Simulation summary

trigonal Re$_{2}$Mo$_{2}$S$_{3}$Te$_{5}$ [P3m1], at p = 1.5 GPa
functional: HSE06
theoretical band gap: 0.00 eV

tetragonal In$_{3}$Zr [I4/mmm]
functional: PBEsol
theoretical band gap: 0.00 eV

tetragonal BiY$_{2}$O$_{2}$ [I4/mmm], under uniaxial strain of +1.2% in the [100] direction
functional: OFR2
theoretical band gap: 0.00 eV
observed: unstrained BiY2O2 (I4/mmm): band gap = 0 eV (a metal, no gap)

Mg4LaZn [Pmma]
functional: v2-sregTM
theoretical band gap: 0.00 eV

tetragonal AlIr$_{4}$Ta$_{3}$ [P4/mmm]
functional: PBEsol
theoretical band gap: 0.00 eV

triclinic Mn$_{2}$Cd$_{2}$SSe$_{3}$ [P1], uniaxial strain ∥ [001]: +2.4%, transverse dimensions constant
functional: HSE06
theoretical band gap: 2.28 eV

trigonal Al$_{3}$In$_{3}$P$_{2}$As$_{4}$ [P3m1], under biaxial strain of -0.75% in the (0001) plane
functional: rSCAN
theoretical band gap: 1.04 eV

SrTe3 [P-421m], at 1 GPa
functional: HSE06
theoretical band gap: 1.21 eV

monoclinic AlAgSiTe$_{2}$Se$_{2}$ [C2], C2 ordering, 33% unlike pairs
functional: LDA
theoretical band gap: 1.25 eV

PdAuIn [I4mm], -2.25% uniaxial strain along [001]
functional: HSE06
theoretical band gap: 0.00 eV

orthorhombic perovskite VScO$_{3}$, under uniaxial strain of +0.5% in the [010] direction
functional: HSE06
theoretical band gap: 2.41 eV

monoclinic CmS$_{2}$ [P2$_{1}$/m], under uniaxial strain of -0.8% in the [001] direction
functional: HSE06
theoretical band gap: 0.00 eV

O2BrF [Cc]
functional: HSE06+D3
theoretical band gap: 4.57 eV

zinc blende MnTe, +1.5% equibiaxial strain in (111), other strain components zero
functional: r2SCAN
theoretical band gap: 0.81 eV
observed: MnTe (zincblende, F-43m): band gap = 3.2 eV (film, metastable, MBE-grown)

rhombohedral NiCr$_{3}$Si$_{4}$ [R3]
functional: rMS-RPBEl
theoretical band gap: 0.00 eV

rock-salt ZrS [Fm-3m]
functional: LDA
theoretical band gap: 0.00 eV
observed: band gap = 0 eV (NaCl type, a metal, no gap)

Ni3Pt2Ag [Cm]
functional: PBEsol
theoretical band gap: 0.00 eV

Nb2Mn [I4/mmm]
functional: AM05
theoretical band gap: 0.00 eV

orthorhombic Fe$_{4}$EuCaSi$_{4}$ [Cmmm]
functional: AM05+U
theoretical band gap: 0.00 eV

trigonal Cd$_{4}$S$_{2}$SeTe [P3m1]
functional: r2SCAN
theoretical band gap: 0.35 eV

NbCrMo2C2N2 [P-3m1], -1.5% uniaxial strain along [11-20]
functional: PBEsol
theoretical band gap: 0.00 eV

orthorhombic ScSbTe$_{3}$ [Cmc2$_{1}$]
functional: TASK
theoretical band gap: 1.09 eV

rhombohedral Al$_{3}$Ga$_{4}$P$_{6}$As [R3m], under biaxial strain of -1% in the (10-10) plane
functional: PBEsol
theoretical band gap: 1.12 eV

scheelite-type LuVO4 [I41/a], -0.8% biaxial strain in the (001) plane
functional: DD-RSH-CAM
theoretical band gap: 5.57 eV
observed: LuVO4 (I41/amd): optical gap = 3.76 eV (at an unstated temperature, by optical absorption, on a single crystal)

tetragonal InFe$_{2}$Ti [P4/mmm]
functional: r2SCAN+rVV10
remark: doubtful
theoretical band gap: 0.00 eV

infinite-layer NiGdO$_{2}$, at p = 8 GPa
functional: HSEsol
theoretical band gap: 0.00 eV

tetragonal NdCeMg$_{4}$Si$_{4}$ [I4/mmm]
functional: PBEsol+SOC
theoretical band gap: 0.00 eV

rhombohedral Mo$_{2}$VTi$_{2}$ [R-3m], at p = 4 GPa
functional: vdW-DF3-opt2
theoretical band gap: 0.00 eV

lacunar spinel GaNb$_{4}$S$_{8}$, at p = 2 GPa
functional: LAK
theoretical band gap: 0.00 eV
observed: GaNb4S8 (cubic lacunar spinel, F-43m) at ambient pressure: band gap = 0.13 eV (single crystal, 300 K, infrared reflectivity)

tetragonal Zr$_{4}$CoN$_{5}$ [I4/m]
functional: r2SCAN+rVV10
remark: not the ground state
theoretical band gap: 0.00 eV

Ca2Au2Cu3 [C2/m], +2.4% uniaxial strain along [001]
functional: PBEsol
theoretical band gap: 0.00 eV

cubic NbPbCaNaO$_{6}$ [F-43m], with the lattice vectors of NaSrPbNbO$_{6}$
functional: TASK
theoretical band gap: 2.83 eV